Calculated properties

crystal & symmetry & case & method & remark & result & observed \\
\hline
monoclinic Hf$_2$ZrC & C2/m & - & vdW-DF3-opt2 & - & volume 18.1 Å³ per atom & - \\
V2NiPt2Pd & Pmm2 & - & PBEsol+DMFT & - & largest lasting moment of a d shell in the paramagnet 0.410 μB; largest instantaneous moment of a d shell 1.977 μB; mass enhancement of the quasiparticles 1.387 & - \\
hexagonal Re$_3$Ru$_5$ & P$\bar{6}$m2 & - & PET-OMAD-S (machine-learned potential) & - & bulk modulus 328 GPa & - \\
tetragonal CuPt & P4/mmm & - & r2SCAN meta-GGA & - & volume 13.5 Å³ per atom & - \\
orthorhombic Ti$_3$Au$_2$NiInAl$_2$ & Amm2 & - & DFT (PBEsol) & - & elastic Debye temperature 330.8 K & - \\
trigonal BaCaZn$_2$Ge$_2$ & P$\bar{3}$m1 & - & MACE-MPA-0 (machine-learned potential) & without LO-TO splitting & top optical phonon 181 cm⁻¹ & - \\
tetragonal YCoAl$_5$ & P4/mmm & ε_[100] = +2%, uniaxial & r2SCAN meta-GGA & - & lowest optical phonon at the zone centre (negative if imaginary) 155.4 cm⁻¹ & - \\
hexagonal BaAsSi & P$\bar{6}$m2 & - & r2SCAN meta-GGA & - & energy of formation -0.60 eV per atom & - \\
tetragonal Ag$_2$CdGeS$_4$ & I$\bar{4}$2m & ε_[100] = -2%, uniaxial & PET-OMat-S (machine-learned potential) & without LO-TO splitting & top optical phonon 348 cm⁻¹ & - \\
tetragonal RbSrSb & P4/nmm & - & DFT (PBEsol) & - & elastic constant C33 27.65 GPa; elastic constant C44 4.32 GPa; Poisson's ratio (Hill average) 0.308; longitudinal speed of sound in a polycrystal 2.645 km/s; transverse speed of sound in a polycrystal 1.393 km/s; elastic Debye temperature 131.0 K & - \\
trigonal TaTiN$_2$ & P31m & - & DFT (PBEsol) & - & theoretical band gap 0.00 eV & - \\
MgZnSeS & P1 & -2.4% biaxial strain in the (001) plane & r2SCAN meta-GGA & - & theoretical smallest direct gap 2.419 eV & - \\
tetragonal Mg$_3$Cu$_2$In & P4/mmm & ε$_{biax}$ = -0.75% in the (001) plane & MS0 & - & volume 17.4 Å³ per atom & - \\
Co3PtMn4 & Im-3m & - & optB88-vdW & - & net moment 2.14 μB per atom & - \\
orthorhombic RePd$_2$ & Cmcm & - & DFT-LDA & - & density of states within about 0.2 eV of the Fermi level 0.743 states/eV per atom & - \\
Zn2Ge2P3Sb & C2 & -2.4% uniaxial strain along [010] & DFT (PBEsol) & - & energy relative to the unstrained cell 3.041 meV/atom; uniaxial stress, positive in tension -1.841 GPa & - \\
wurtzite AlN & - & -3.6% biaxial (10$\bar{1}$0) strain at constant perpendicular cell length & DFT (PBEsol) & - & energy relative to the unstrained cell 43.16 meV/atom; mean in-plane stress, positive in tension -19.41 GPa & - \\
trigonal Cd$_3$HgSTe$_3$ & P3m1 & - & DFT-LDA & - & theoretical band gap 0.00 eV & - \\
orthorhombic ZrW$_2$Si$_6$ & C222 & - & DFT (PBEsol) & - & lowest optical phonon at the zone centre (negative if imaginary) 128.7 cm⁻¹; electron-phonon coupling constant λ 0.360; electrons' mean free path at 300 K 7.013 nm & - \\
tetragonal LuTaO$_4$ & I4$_1$/a & - & DFT (PBEsol) & doubtful: the cell is unstable against strain in DFT & elastic constant C11 280.2 GPa; elastic constant C12 142.1 GPa; elastic constant C13 69.28 GPa; elastic constant C33 231.7 GPa; elastic constant C44 26.48 GPa & - \\
trigonal LaLu$_2$NO$_2$ & P$\bar{3}$m1 & - & BEEF-vdW & - & volume 14.8 Å³ per atom & - \\
tetragonal ScZrCu$_6$ & P4/mmm & - & r²SCAN+SOC & - & density of states within about 0.2 eV of the Fermi level 0.798 states/eV per atom & - \\
monoclinic Mg$_2$Sb$_2$S$_4$BrCl & Cm & - & vdW-DF-cx & - & theoretical smallest direct gap 2.071 eV & - \\
tetragonal AgAsF$_4$ & P4/mmm & - & SevenNet-l3i5 (machine-learned potential) & without LO-TO splitting & top optical phonon 361 cm⁻¹ & - \\
rhombohedral BSe & R$\bar{3}$m & at 1.5 GPa & PBEsol+D3(BJ) & - & volume 15.1 Å³ per atom & - \\
BiSbOS2 & P4/nmm & +1.5% biaxial strain in the (001) plane & TASK & - & theoretical smallest direct gap 0.710 eV & - \\
tetragonal MoCu$_6$Zn & P4/mmm & - & r2SCAN meta-GGA & - & density of states within about 0.2 eV of the Fermi level 0.671 states/eV per atom & - \\
trigonal Cd$_3$STe$_2$ & P3m1 & - & r2SCAN meta-GGA & - & volume 31.8 Å³ per atom & - \\
Au2P2Se3S & Cm & - & r²SCAN+D3(BJ) & - & theoretical band gap 0.00 eV & - \\
SnO2 & Pbca & - & DFT-LDA & - & theoretical smallest direct gap 1.040 eV & SnO2 (rutile, P42/mnm): band gap 3.8 eV (powder, UV-vis-NIR diffuse reflectance) \\
cubic Cu$_7$Co & Fm$\bar{3}$m & - & r2SCAN meta-GGA & not the ground state & density of states within about 0.2 eV of the Fermi level 0.334 states/eV per atom; spin polarisation near the Fermi level -10.91 %; largest spin moment on one atom 1.879 μB & - \\
GaSb3As4 & P-3m1 & on the lattice of GaAl3As4 & DFT (PBEsol) & - & density of states within about 0.2 eV of the Fermi level 0.393 states/eV per atom & - \\